At the r2SCAN+rVV10 level, Ba2AlSbTe5 (Pnma) shows a mass density of 5.41 g/cc, an energy above the lowest-energy combination of other phases of -18 meV per atom and a cohesive energy of the solid of 3.79 eV/atom.
According to r2SCAN+rVV10, Rb2In2TeS3 (C2/c) has a mass density of 4.02 g/cc, an energy above the lowest-energy combination of other phases of 16 meV per atom and a cohesive energy of the solid of 3.43 eV/atom.
According to r²SCAN, Nb3Cu(103) surface (P4/nmm) has an E_surf of 2.33 J/m2.
At the r²SCAN level, GaAl2C (P3m1) shows a B0 of 84 GPa.
At the r²SCAN level, Y8P6N (Fm-3m) shows a mass density of 4.35 g/cc, an energy above the lowest-energy combination of other phases of 72 meV per atom, a cohesive energy of the solid of 5.56 eV/atom and an electronic DOS g(EF) of 0.46 per eV per atom.
According to OFR2, Mn2OsGa (F-43m) has a net magnetic moment μ of 0.26 μB per atom.
At the r²SCAN level, the (105) surface of Ba3Mg2As2F4 (I4/mmm) shows an IP of 3.52 eV.
According to HSE, Ge2SbTe2 (R3m) has a calculated minimum vertical gap between the valence and conduction bands of 0.61 eV.
At the r²SCAN level, ScHfTi (P-6m2) shows a largest atomic magnetic moment of 0.60 Bohr magnetons, a magnetisation μ0M of 0.00 T, a spin polarization ratio at the Fermi energy (absolute value) of 0.00 % and a lowest energy among non-FM spin configurations, referenced to FM of -9 meV per magnetic atom.
At the r²SCAN level, Ba3La4O9 (R3) shows a high-frequency relative permittivity of 3.96, a minimum optical phonon frequency at q = 0 of 43 cm-1, a maximum phonon frequency ω_max at Γ (with NAC) of 596 cm-1 and an average polar-mode frequency ⟨ω⟩ of 82 cm-1.
According to the Boltzmann equation for a metal (r2SCAN, scaled by Ziman's formula, with PBEsol's spin-orbit correction), La5BiTe4 (I4/mmm) has a Ziman resistivity ρe-ph at T = 77 K (r²SCAN plus SOC correction, if any) of 7.00 μΩ·cm.
At the r2SCAN+U, Reuss's bound at 300 K level, Y4Cr2NbSbO14 (C2) shows a Reuss bound on the bulk modulus at T = 300 K calculated with r²SCAN+U of 177.4 GPa.
According to r2SCAN+rVV10, Y3AlTe4Se2 (Cmc2_1) (temperature: 300) has a lattice contribution to the thermal conductivity at 300 K, maximized over direction (Boltzmann equation, r2SCAN functional) of 2.68 W/(m K), a directionally averaged lattice thermal conductivity κl at 300 K for a monoisotopic composition (Peierls–Boltzmann equation, r2SCAN) of 2.32 W/(m K), a 4ph scattering rate Γ_4ph normalised by the total rate for heat-carrying modes at 300 K (BTE with r2SCAN force constants) of 3.9 %, a phonon mean free path at 50% cumulative lattice thermal conductivity at 300 K (BTE, r2SCAN) of 51.3 nm, a BTE-calculated LTC along the a axis at 300 K using r2SCAN of 2.42 W/(m K) and a component of the lattice thermal conductivity tensor along b at 300 K (DFT-r2SCAN, BTE) of 1.80 W/(m K).
According to Boltzmann equation in the hybrid HSE06, LiIrMo3O8 (P63mc) (temperature: 300) has an average lattice thermal conductivity at 300 K from the Boltzmann transport equation (HSE06) of 28.91 W/(m K), a min. principal κL (300 K, BTE, HSE06) of 23.68 W/(m K), a highest-to-lowest directional ratio of lattice thermal conductivity κl at 300 K obtained by solving the BTE with HSE06 of 1.33, an average phonon broadening relative to mode frequency at 300 K from the BTE with the HSE06 hybrid functional of 0.42 % and a coherence (tunnelling) conductivity normalised to total κL at 300 K (HSE06 + BTE) of 0.81 %.
According to r²SCAN, Ba6Sn2NH (Fm-3m) has a volume of 34.1 Å^3/atom.
At the HSE level, indium tellurate (P4_2/mnm) shows a formation energy per atom of -1.38 eV/atom.
According to r2SCAN+U with the gap of HSE06, with independent particles, BiCu2O4 (I4_1/a) has an extinction coefficient k of the film at 193 nm of 1.15 and a real part of the film's complex refractive index at 193 nm of 2.27.
Experiment gives MoTe2 (P63/mmc) a band gap of 0.88 eV (2H, 300 K, infrared measurement at ambient conditions). At the G₀W₀@r2SCAN level, molybdenum ditelluride (P6_3/mmc) shows an electron energy at the onset of rapid impact ionization from G0W0 of 2.9 eV, a calculated G0W0 band gap used for the impact ionization rates of 0.95 eV, an onset of fast hole impact ionization (II) in one-shot GW of 2.8 eV and a one-shot GW lifetime of electrons 15 eV above the bottom of the conduction band of 0.53 fs.
According to anisotropic Eliashberg theory in r2SCAN, NdTh4As5 (I4/m) has an anisotropic Migdal–Eliashberg critical temperature Tc calculated with r²SCAN of 0.0 K.
At the r2SCAN+rVV10 level, ZnBeSe2 (I-42d) (temperature: 300) shows a r2SCAN BTE lattice thermal conductivity along c at 300 K of 18.16 W/(m K).
At the r2SCAN+U level, W5TeO18 (P-3) shows a volume of 12.7 Å^3/atom.
According to r2SCAN, with independent particles, TiTa2W3RuOs2Sn (P4/nmm) has an extinction coefficient k of the film at 248 nm of 3.02 and a real part of the film's complex refractive index at 248 nm of 2.69.
According to r2SCAN+rVV10, magnesium cyanamide (R-3m) has a summed intensity of all IR-active modes within 1800–2500 cm⁻¹ per unit volume of 54.42 km/mol per Å³.
At the r²SCAN level, Na3LuAt6 (C2/m) shows a calculated minimum vertical gap between the valence and conduction bands of 3.37 eV.
At the r²SCAN level, antiperovskite Rb3AuO (Pm-3m) shows a formation energy per atom of -0.74 eV/atom.
According to r²SCAN, ScV3O9 (C2/c) has a r2SCAN high-frequency relative permittivity of 3.78.
When ZrSiSe (P4/nmm) is measured, the bulk modulus is 80 GPa (tetragonal P4/nmm, 298 K, Birch-Murnaghan fit, B0' = 16, high-pressure synchrotron XRD). According to GGA-PBEsol, zirconium silicon selenide (P4/nmm) has a B0 of 118 GPa.
At the r²SCAN level, molybdenum trioxide (P2_1) shows a modulus of rigidity (G) of 43.5 GPa and an elastic modulus of 90.9 GPa.
At the HSE level, Bi6TeO12 (C2/m) shows a calculated energy gap of 3.65 eV.
According to r²SCAN, MgTiB4 (P6/mmm) has an energy above the lowest-energy combination of other phases of 24 meV per atom.
At the r2SCAN+U level, CaThV2O8 (C2/c) shows a mass density of 4.88 g/cc and an energy above the lowest-energy combination of other phases of 8 meV per atom.
According to HSE, Cu2HgO2 (P4_12_12) has a formation energy per atom of -0.39 eV/atom.